Computed values

At the r2SCAN+rVV10 level, Cs3AsSe4 (Pnma) shows a volume of 38 Å³/atom.

At the r2SCAN level, Hf3Cu4Ge2 (P-62m) shows a volume of 15 Å³/atom.

According to r2SCAN, neodymium oxycarbonate (Nd2O2(CO3)) (Cmcm) has a volume of 14 Å³/atom.

At the r2SCAN+rVV10 level, C5H9N3O2 (P21/c) shows a volume of 9 Å³/atom. In experiments on it, the volume is 9.43 Å³/atom (296 K, diffraction).

According to r2SCAN, LaPd2Sb (R-3m) has a volume of 22 Å³/atom.

According to r2SCAN, Mg12In5Bi2 (C2/m) has a volume of 24 Å³/atom.

At the r2SCAN+rVV10 level, CdIn2Cl2F2 (C2/m) shows a volume of 23 Å³/atom.

According to r2SCAN+rVV10, C17H15BrO2S (P-1) has a volume of 10 Å³/atom.

At the r2SCAN level, Nb4Fe2C (Fd-3m) shows a volume of 15 Å³/atom.

According to r2SCAN+rVV10, RaSrCl4 (P4/mmm) has a volume of 31 Å³/atom.

At the r2SCAN level, CrMn2Pt (I4/mmm) shows a volume of 15 Å³/atom.

At the r2SCAN+rVV10 level, C18H16N2O6 (P-1) shows a volume of 9 Å³/atom. Experimentally, it has a volume of 9.69 Å³/atom (100 K, diffraction).